First-principles data

Li2Sr3B26 (Cmmm) | r2SCANh | computed minimum direct band gap: 0.98 eV | computed energy gap including spin-orbit interaction: 0.90 eV | ρ: 3.07 g/cm^3 | ΔE vs. competing phases: 44 meV atom⁻¹
TlCa3InTe4 (P4/nmm) | DFT-r2SCAN | ρ: 5.41 g/cm^3 | ΔE vs. competing phases: 80 meV atom⁻¹ | cohesive energy: 3.52 eV per atom | D(EF): 0.22 per eV per atom
AgMgBeAlTe4 (Pc) | r2SCAN+rVV10 | E_f: -0.6 eV per atom
LiAgCuMg4In2AlS10 (P1) | derived from HSE06, and from the study of doping limits (r2SCAN, against HSE06's band edges) | width of the Fermi-level window between the doping limits: 0.62 eV
LiAlTe2 (P-4m2) | r2SCAN+rVV10 | computed energy band gap: 2.0 eV
Rh7Pt3Sn2 (P-3m1) | DFT-r2SCAN | total magnetic moment per atom: 0.0 μB/atom
CaPt5 (P6/mmm) | DFT-r2SCAN | ρ: 15.50 g/cm^3 | ΔE vs. competing phases: -27 meV atom⁻¹ | cohesive energy: 5.67 eV per atom | D(EF): 0.52 per eV per atom
Y5Ni10Ir2 (Imm2) | DFT-r2SCAN | total magnetic moment per atom: 0.0 μB/atom
Ba4SrO5 (I4/m) | PBE0, of the electrons alone, at long wavelengths | RI: 1.901 | birefringence: 0.003
Zr4In2C3 (P-3m1) | r2SCAN+rVV10 | ρ: 6.97 g/cm^3 | ΔE vs. competing phases: 37 meV atom⁻¹ | cohesive energy: 6.62 eV per atom | D(EF): 0.46 per eV per atom
NiAl2GeO6 (P-3m1) | r2SCAN+U | bulk modulus B: 191 GPa
monoclinic Sr2CaWO6 | DFT-r2SCAN | total magnetic moment per atom: 0.0 μB/atom
Ba2SrMgTa2O9 (P-3m1) | DFT-r2SCAN | E_f: -3.3 eV per atom
(SF6)(F2) (C2/m), (20-5) slab | r2SCAN+rVV10 | surface formation energy: 0.1 J m⁻²
CaMgS2 (Fd-3m) | r2SCAN+rVV10 | ρ: 2.66 g/cm^3 | ΔE vs. competing phases: 27 meV atom⁻¹ | cohesive energy: 4.61 eV per atom
CoGe4O10 (P42/mnm) | r2SCAN+U | mean atomic volume: 9 Å^3/atom
Hf3Ni3Sb4 (I-43d) | DFT-r2SCAN | mean atomic volume: 18 Å^3/atom
Y3O2 (P6_3/mmc) | DFT-r2SCAN | modulus of elasticity in shear: 36 GPa | tensile modulus: 94 GPa
Ba7Cu4Ir4SbO24 (P1) | r2SCAN+U | mean atomic volume: 13 Å^3/atom
LaC7 (C2/m) | r2SCAN+D4 | mean atomic volume: 11 Å^3/atom
Ac2IrN3(001) surface (Immm), another termination | r2SCAN+rVV10 | surface formation energy: 1.4 J m⁻²
BaP10 (Cmc2_1) | DFT-r2SCAN | E_f: -0.3 eV per atom
BIG (Bi3Fe5O12) | r2SCAN+U | total magnetic moment per atom: 0.2 μB/atom
Mg3Pt3Au2B (C2/m) | DFT-r2SCAN | mean atomic volume: 16 Å^3/atom
K4Ba4Bi4HfSn3O24 (Fmmm) | DFT-r2SCAN | ρ: 7.10 g/cm^3 | ΔE vs. competing phases: 30 meV atom⁻¹ | cohesive energy: 4.63 eV per atom
Cu3Au-type Zr3In | DFT-r2SCAN | mean atomic volume: 22 Å^3/atom [expt.: volume 22.18 Å³/atom (diffraction)]
MgCd2ZnGe4N8(010) surface (Pc) | r2SCAN+rVV10 | χ (semilocal DFT): 3.74 eV | ionization potential (semilocal DFT): 5.91 eV
LaMgSn(210) surface (Pnma) | DFT-r2SCAN | work function φ: 3.7 eV
NiV2O6 (Pmma) | DFT-HSE06 (remark: the magnetic order is undecided) | total magnetic moment per atom: 0.2 μB/atom
Ru3Nb4O14 (P42/mnm), (103) surface | DFT-r2SCAN | surface formation energy: 1.5 J m⁻²
Hf3Zr2N4(101) surface (C2/m) | DFT-r2SCAN | work function φ: 2.9 eV
BeSiN2 (P-4m2) | derived from r2SCAN, and from the RPA on the lowest face (on RPBE's orbitals, with r2SCAN's relaxation) | Griffith fracture toughness KIc from the RPA surface energy: 1.61 MPa √m